PBE predicts that BaCoGe [P213] has a volume of 23.9 Å³ per atom. RPBE gives rhombohedral IrNi₃Sn₄ [R3m, No. 160] a density of states within about 0.2 eV of the Fermi level of 0.521 states/eV per atom. r2SCAN gives rhombohedral NaPt₂S₃ [R-3m, No. 166] a volume of 20.6 Å³ per atom. PBE gives monoclinic YSc₂In₂N₅ [Cm, No. 8] (-3% equibiaxial strain in (001)) a lattice constant a of 10.61 Å, a lattice constant b of 3.213 Å, a lattice constant c of 8.139 Å, a density of 6.426 g/cm³, a mean distance to the nearest neighbour of 2.250 Å and a shortest distance from N to its first shell of neighbours of 2.214 Å. GFN1-xTB (tight binding) predicts that tetragonal silicon carbide (SiC) [I-4m2, No. 119] (+2% equibiaxial strain in (001)) has a volume of 11.7 Å³ per atom. Experimentally, unstrained SiC (24-layer polytype, R3m) has a volume of 10.37 Å³/atom (diffraction). PBEsol gives HfSiO4 [P63mc] (on the lattice of GeSiO4) a mean distance to the nearest neighbour of 1.571 Å and a mean distance from the Hf site to its 4 nearest neighbours of 1.804 Å. PBEsol gives rhombohedral Li₂GeCrS₆ [R3, No. 146] (cell parameters taken from Li₂GeMoS₆) (remark: doubtful) a theoretical band gap of 0.00 eV. LDA predicts that KNaCl2 [P-3m1] (+1.5% biaxial strain in the (0001) plane) has a theoretical smallest direct gap of 4.938 eV. PBE gives monoclinic Na₂CoAlO₄ [C2/m, No. 12] (uniaxially strained by -0.8% along [001]) a theoretical band gap of 1.29 eV. PBE predicts that GaAl2NAs2 [P3m1] has a bulk modulus of 81 GPa. PET-OMAD-S (machine-learned potential) predicts that VZrCN [R3m] has a volume of 10.4 Å³ per atom. r2SCAN gives Ag2SnWS6 [R3] a theoretical band gap of 0.00 eV. r2SCAN gives C15 MgZn2 [Fd-3m] (-3% biaxial strain in the (001) plane) a density of 5.548 g/cm³, a mean distance to the nearest neighbour of 2.643 Å, a shortest distance from Zn to its first shell of neighbours of 2.494 Å, a longest distance from Zn to its first shell of neighbours of 2.567 Å and a strain normal to the (001) plane of 2.632 %. Experiment gives unstrained MgZn2 (η', distorted Ni2In (B8_2) type, P21/m) a density of 4.34 g/cm³ (density from lattice constants, precipitate in Al-Zn-Mg alloy, electron diffraction). PBEsol gives gallium phosphide (GaP) (uniaxially strained by +2% along [110]) a lowest optical phonon at the zone centre (negative if imaginary) of 348.1 cm⁻¹. rev-vdW-DF2 gives YScGa4N6 [Cm] (+2.4% biaxial strain in the (001) plane) a theoretical band gap of 2.19 eV. PBEsol gives ZrSiO4 [I41/amd] (+1.5% biaxial strain in the (100) plane, other dimensions held) a hole mass (harmonic mean over directions) of 2.389 m_e, an energy relative to the unstrained cell of 8.047 meV/atom and a mean in-plane stress, positive in tension of 8.093 GPa. PBE predicts that orthorhombic Mo₃Ru₅ [Pmm2, No. 25] has a density of states within about 0.2 eV of the Fermi level of 1.062 states/eV per atom. PET-OMat-S (machine-learned potential) predicts that tetragonal CaHfNi₂C₂ [P-4m2, No. 115] (-3% equibiaxial strain in (001)) has a volume of 14.0 Å³ per atom. PBE gives hexagonal ordered Cd₀.₅Hg₀.₅Te [P-6m2, No. 187] (initial space group Amm2) a theoretical band gap of 0.00 eV. PET-OMat-S (machine-learned potential) predicts that orthorhombic GaAl₂P₂N [Imm2, No. 44] has a shear modulus (Hill average) of 57.18 GPa and a Young's modulus (Hill average) of 144.0 GPa. PBEsol predicts that Ca2AgO6I [Fm-3m] (remark: without LO-TO splitting) has a top optical phonon of 632 cm⁻¹. PET-OMat-S (machine-learned potential) gives zinc telluride (ZnTe) ((110)-plane biaxial strain: +1.5%, cell clamped out of plane) an energy relative to the unstrained cell of 3.890 meV/atom and a mean in-plane stress, positive in tension of 1.351 GPa. rVV10 predicts that orthorhombic PbSnO₂ [Cmc2₁, No. 36] has a hole mass (harmonic mean over directions) of 1.583 m_e. SevenNet-l3i5 (machine-learned potential) gives rhombohedral scandium oxide (Sc₂O₃) [R-3c, No. 167] a volume of 12.0 Å³ per atom. Experimentally, Sc2O3 (Ia-3) has a volume of 11.92 Å³/atom (diffraction).